Simulation summary

AlZnON (#26) | DD-r2SCANH with spin-orbit coupling | theoretical bandgap energy: 4.40 eV
HfSiO₄ (#141) | DD-r2SCANH with spin-orbit coupling | theoretical bandgap energy: 8.62 eV; vs measured: HfSiO4 (amorphous): band gap = 6.0 eV
Ga₂Ag₂Te₃S (#5) | DD-RSH-CAM with spin-orbit coupling | theoretical bandgap energy: 1.51 eV
Sn₂CdMgAs₄ (#82) | QSGW | theoretical bandgap energy: 1.09 eV
orthorhombic ScLaO₃ (#62) | DFT-HSE06 | theoretical bandgap energy: 5.85 eV; vs measured: band gap = 6.0 eV (onset of optical conductivity)
Hf₃C₂Sb (#194) | DFT-r2SCAN | theoretical bandgap energy: 0.00 eV
AlSbO₄·H₂O (#2) | DFT-r2SCAN | theoretical bandgap energy: 2.84 eV
In2S3 (Cc) | DFT-HSE06 | theoretical bandgap energy: 2.13 eV; vs measured: In2S3 (beta, tetragonal, I41/amd): band gap = 2.0 eV (single crystal, optical absorption)
GaMgF₅ (#15) | DFT-HSE06 | theoretical bandgap energy: 8.21 eV
ZrSrP₂ (#166) | DFT-r2SCAN | theoretical bandgap energy: 0.00 eV
VNiO₄ (#15) | DFT-HSE06 | theoretical bandgap energy: 2.04 eV
Mg₇Sr₆H₂₆ (#12) | DFT-HSE06 | theoretical bandgap energy: 3.94 eV
WMgSrBaO₆ (#129) | DFT-HSE06 | theoretical bandgap energy: 4.32 eV
Cr₃GaZn₂Se₈ (#166) | DFT-HSE06 | theoretical bandgap energy: 1.27 eV
Cr2B (I4/mcm) | DFT-r2SCAN | theoretical bandgap energy: 0.00 eV; vs measured: band gap = 0 eV (tetragonal, metallic, no gap)
Sr₅BaO₆ (#12) | DFT-HSE06 | theoretical bandgap energy: 4.44 eV
Ta₂HfC₃ (#71) | DFT-r2SCAN | theoretical bandgap energy: 0.00 eV
PtCu3 (Pm-3m) | DFT-r2SCAN | theoretical bandgap energy: 0.00 eV; vs measured: band gap = 0 eV (ordered L1_2, metallic, no gap)
thortveitite-type Mg₂As₂O₇ (#12) | DFT-HSE06 | theoretical bandgap energy: 5.52 eV
KSr₄B₃O₉ (#40) | DFT-HSE06 | theoretical bandgap energy: 6.00 eV; vs measured: optical gap = 3.91 eV (powder, 298 K, diffuse reflectance)
Al₂Ca₃O₆ (#12) | DFT-HSE06 | theoretical bandgap energy: 5.22 eV
K₃OCl (#62) | DFT-HSE06 | theoretical bandgap energy: 2.37 eV
Ti2NbMo2 (R-3m) | revTPSS | theoretical bandgap energy: 0.00 eV
Ga₂AgNaO₄ (#82) | DFT-HSE06 | theoretical bandgap energy: 2.46 eV